DFT results

tetragonal AuBi2Ga (P4/mmm) by DFT-PBEsol → density of states N(E) averaged over approximately EF ± 0.2 eV 0.453 states/eV per atom, ⟨vF⟩ 9.740 10⁵ m/s
trigonal Al2GaIn3P6 (P3m1) by DFT-PBEsol → a-axis length 4.005 Å, cell length c 19.70 Å, calculated density 3.968 g/cm^3, average nearest-neighbor distance ⟨dNN⟩ 2.425 Å
orthorhombic CuSn2Zn3 (Pmm2) by DFT (LDA) → ΔEf 0.19 eV per atom
SeSn, 2D slab, cell parameters taken from GeSe by DFT-PBEsol (remark: without LO-TO splitting) → ω_max(Γ) 190 cm⁻¹
trigonal Ga3InS4 (P3m1) by PET-OMat-S+D3(BJ) (machine-learned potential) → wavenumber of the lowest-lying optical phonon at the Brillouin zone centre (negative if imaginary) 23.34 cm⁻¹
t-O2Zr, at 8 GPa by BLYP → V/N 11.5 A^3/atom; vs experiment: O2Zr (P42/nmc) at ambient pressure: volume = 11.16 Å³/atom (diffraction)
trigonal SSeZn2 (P3m1), -3% (0001) biaxial strain by DFT-PBEsol → εzz (z normal to the (0001) plane) 1.978 %
tetragonal GeN8Sn5 (I-4) by PET-OMat-S (machine-learned potential) (remark: without LO-TO splitting) → ω_max(Γ) 721 cm⁻¹
tetragonal HfN2V (P4/mmm), collinear AFM, moments changing sign from one (100) plane to the next by DFT-PBEsol (remark: doubtful) → density of states N(E) averaged over approximately EF ± 0.4 eV 0.564 states/eV per atom, maximum site-projected spin moment 1.344 μB, ΔE with respect to the FM-initialized state -32.75 meV per V atom
HgCl (I4/mmm) by PET-OMAD-S+D3(BJ) (machine-learned potential) → wavenumber of the lowest-lying optical phonon at the Brillouin zone centre (negative if imaginary) 37.11 cm⁻¹
rhombohedral CdSe2Sn (R3m) by DFT-PBEsol → K0 41 GPa
MoS2, 2D slab, both in-plane lattice constants changed by -1.2% by non-SCC DFTB+LJ (tight binding) → wavenumber of the lowest-lying optical phonon at the Brillouin zone centre (negative if imaginary) 479.5 cm⁻¹